Simulation summary

monoclinic Ge1 Sn1 (C2/m, No. 12); GFN1-xTB (tight binding) (remark: without LO-TO splitting); highest-frequency Γ mode without LO–TO splitting: 212 cm^-1
rhombohedral Al2 Ba1 Hf1 O6 (R32, No. 155); SevenNet-l3i5+D3(BJ) (machine-learned potential) (remark: without LO-TO splitting); highest-frequency Γ mode without LO–TO splitting: 740 cm^-1
tetragonal Ba1 Pt1 Si3 (I4mm, No. 107), -1% [001] uniaxial strain; DFT-PBEsol (remark: without LO-TO splitting); highest-frequency Γ mode without LO–TO splitting: 357 cm^-1
trigonal C1 Nb2 (P3̄m1, No. 164), +1.6% biaxial strain parallel to (0001); DFT-PBE (remark: without LO-TO splitting); highest-frequency Γ mode without LO–TO splitting: 584 cm^-1
tetragonal Al2 Ga1 N4 Sc1 (P4̄2m, No. 111), at 5 GPa; DFT-PBEsol (remark: without LO-TO splitting); highest-frequency Γ mode without LO–TO splitting: 718 cm^-1
tetragonal O2 Sc2 Se1 (I4/mmm, No. 139); DFT (LDA) (remark: without LO-TO splitting); highest-frequency Γ mode without LO–TO splitting: 627 cm^-1
Al3As2Sb (P3m1); SevenNet-l3i5 (machine-learned potential) (remark: without LO-TO splitting); highest-frequency Γ mode without LO–TO splitting: 360 cm^-1
wurtzite CdTe (P6₃mc, No. 186), -1% biaxial strain parallel to (0001); DFT-PBEsol (remark: without LO-TO splitting); highest-frequency Γ mode without LO–TO splitting: 147 cm^-1 [experimental value: unstrained CdTe (F-43m): highest zone-centre phonon 141 cm⁻¹ (Raman scattering)]
orthorhombic As1 Ga1 In2 Sb2 (Imm2, No. 44); MACE-MPA-0 (machine-learned potential) (remark: without LO-TO splitting); highest-frequency Γ mode without LO–TO splitting: 204 cm^-1
rhombohedral Al2 As1 Ga2 Sb3 (R3m, No. 160), -1.5% [0001] uniaxial strain; DFT (r2SCAN) (remark: without LO-TO splitting); highest-frequency Γ mode without LO–TO splitting: 342 cm^-1
cubic La3 Mg1 (Pm3̄m, No. 221); MACE-MPA-0 (machine-learned potential) (remark: without LO-TO splitting); highest-frequency Γ mode without LO–TO splitting: 144 cm^-1
orthorhombic tridymite (SiO₂) (C222₁, No. 20), -1.2% [100] uniaxial strain; DFT-PBE (remark: without LO-TO splitting); highest-frequency Γ mode without LO–TO splitting: 1220 cm^-1 [experimental value: unstrained SiO2 (rutile (stishovite), P42/mnm): highest zone-centre phonon 967 cm⁻¹ (Raman scattering)]